Simulation summary

| compound | space group | case | measured | theory | remark | result |
|---|---|---|---|---|---|---|
| rutile titanium(IV) oxide | - | +0.5% biaxial strain in the (001) plane | - | r²SCAN | - | strain energy 0.617 meV/atom; avg. in-plane stress (+ = tension) 1.881 GPa |
| Mg3Zn5O8 | Pm | - | - | PBEsol | - | calculated Eg (direct) 1.504 eV |
| CuV₂O₆ (copper(II) metavanadate) | P1̄, No. 2 | +1.5% biaxial strain in the (010) plane, other dimensions held | CuV2O6 (P-1): ordered moment = 0.72 μB (for Cu, assuming one of two possible magnetic structures, extrapolated to 0 K, by neutron diffraction, on a powder) | PBEsol | - | largest atomic spin magnetic moment 0.562 μB; strain energy 3.168 meV/atom |
| HfS₂ (hafnium(IV) sulfide) | - | free-standing 2D crystal | - | WC | - | effective mass of electrons 0.40 m_e |
| GaAlAs₂ | R3m, No. 160 | on the lattice of GaAlP2 | - | PBE | - | average nearest-neighbour interatomic distance 2.384 Å; average distance from the As site to its 4 nearest neighbors 2.386 Å |
| CdHgSTe | P3m1, No. 156 | -0.5% biaxial strain in the (0001) plane | - | PBEsol | without LO-TO splitting | highest optical phonon frequency at Γ 258 cm⁻¹ |
| Hf₃TiN₄ | C2/m, No. 12 | -1.5% biaxial strain in the (010) plane | - | PBE | - | maximum first-shell bond length around hafnium 2.264 Å; strain along the (010) plane normal 1.053 % |
| trigonal Te | P3121 | +2.4% uniaxial strain along [1-100], other dimensions held | - | MACE-MPA-0+D3(BJ) (machine-learned potential) | doubtful: it relaxed to a cell whose proportions differ from the given one's by over 8% | strain energy 3.216 meV/atom; uniaxial stress (+ tensile, − compressive) 1.352 GPa |
| Cr2P2VO8 | P21/c | - | - | r²SCAN | - | largest atomic spin magnetic moment 3.720 μB |
| L12 PtFe₃ | Pm3̄m, No. 221 | - | - | PBEsol | - | bulk modulus B 184 GPa |
| Ge₃SiO₈ | Immm, No. 71 | - | - | PBE | - | volume per atom 9.3 Å3/atom |
| GeSi₇ | C2/m, No. 12 | -1.5% biaxial strain in the (010) plane | - | MACE-MPA-0 (machine-learned potential) | - | volume per atom 20.3 Å3/atom |
| Cr₂MoO₉ | P4/mmm, No. 123 | - | - | PBEsol | - | volume per atom 12.3 Å3/atom |
| Co₃NiCu₃Zn | P6̄m2, No. 187 | - | - | LDA (VWN) | - | total magnetic moment per atom 0.60 μ_B/atom |
| K2AuInCl6 | Fm-3m | - | - | PBEsol | - | volume per atom 27.2 Å3/atom |
| h-ScN | P63/mmc | - | ScN (Fm-3m): static permittivity = 29.5 (film, spectroscopic ellipsometry) | PBEsol | doubtful | εs 33.1 |
| TiVO₄ | - | free-standing 2D crystal | - | PBEsol | - | lattice parameter along the a axis 2.909 Å; unit cell dimension b 5.077 Å; average nearest-neighbour interatomic distance 1.935 Å; thickness between the outermost atoms 1.941 Å; minimum first-shell distance around Ti 1.949 Å; maximum first-shell bond length around titanium 1.971 Å |
| LuGaGe | Imma, No. 74 | - | - | MACE-MPA-0 (machine-learned potential) | - | GH 14.38 GPa; isotropic Young's modulus in the Voigt–Reuss–Hill (VRH) scheme 40.15 GPa |
| LaAg₂ | P6/mmm, No. 191 | - | - | MACE-MPA-0 (machine-learned potential) | without LO-TO splitting | highest optical phonon frequency at Γ 135 cm⁻¹ |
| AgCuMn₂As₂ | P4̄m2, No. 115 | on the lattice of AgCuMn2P2 | - | LDA | - | calculated electronic band gap 0.00 eV |
| Sn₄GeSi₃ | Pmm2, No. 25 | +1.2% biaxial strain in the (010) plane | - | GFN1-xTB (tight binding) | - | volume per atom 27.8 Å3/atom |
| NbSiC₂ | P6₃mc, No. 186 | - | - | PET-OMAD-S (machine-learned potential) | - | elastic tensor component C44 47.56 GPa |
| TaPtS₄ | P2/m, No. 10 | - | - | PET-MAD-S 1.6 (machine-learned potential) | doubtful: it includes the strain energy of another functional's geometry | formation energy from the elements -0.75 eV per atom |
| SrFeO2 | P4/mmm | no spin | SrFeO2 (P4/mmm): volume = 13.84 Å³/atom (diffraction) | LDA | - | volume per atom 12.1 Å3/atom |